Computed values

* CuGaS2 (R-3m): r2SCAN ρ 4.259 g/cm³, mean NN distance 2.207 Å, lattice parameter a 3.599 Å, length of lattice vector c 20.59 Å, ⟨d_NN⟩ (S site, 4-fold coordination) 2.372 Å; vs measured: CuGaS2 (chalcopyrite, I-42d): density = 4.35 g/cm³
* xenotime YPO4 (I41/amd): PBEsol incompressibility 147 GPa; vs measured: bulk modulus = 132 GPa (zircon, ultrasound)
* hexagonal La2O2S (P-3m1), +3% biaxial strain in the (0001) plane: PW91 electron effective mass m* 1.00 m0
* ordered Sn0.5Ge0.25Si0.25 (P-4m2): LAK calculated energy gap 0.6 eV
* pyrite CuS2: PET-OMAD-S (machine-learned potential) atomic volume 15 Å3/atom; vs measured: volume = 16.17 Å³/atom (diffraction)
* K4BrF3 (Pm-3m): PBEsol v_t (polycrystal) 2.267 km/s, Θ_D (elastic) 258.5 K
* B1 SrSe: PBEsol lattice parameter a 6.195 Å, ρ 4.653 g/cm³, mean NN distance 3.098 Å, smallest first-neighbour distance of selenium 3.098 Å, first-shell Se bond distance (max.) 3.098 Å; vs measured: a = 6.23 Å (cF8), density = 4.544 g/cm³
* SiGe (P-6m2), -2.4% biaxial strain in the (10-10) plane: r2SCAN calculated lowest direct bandgap 0.529 eV
* alpha-rhombohedral B, at 5 GPa: PET-MAD-S 1.6 (machine-learned potential) atomic volume 7 Å3/atom; vs measured: B (R-3m) at ambient pressure: volume = 7.32 Å³/atom (diffraction)
* VNbC (P3m1), on the lattice of TaNbC: r2SCAN elastic modulus C33 248.7 GPa, elastic modulus C44 51.79 GPa, directionally averaged bare plasma frequency 2.327 eV, mean ρ_0 × λ over crystal directions 29.43 10⁻¹⁶ Ω m², ρλ figure of merit for basal-plane transport 31.10 10⁻¹⁶ Ω m², ν (Hill average) 0.247
* ordered HgSe0.5Te0.5 (P-4m2): PET-OMAD-S (machine-learned potential) atomic volume 32 Å3/atom
* MoGeSi (I4mm): LDA (remark: doubtful: it includes the strain energy of another functional's geometry) formation energy per atom -0.4 eV atom⁻¹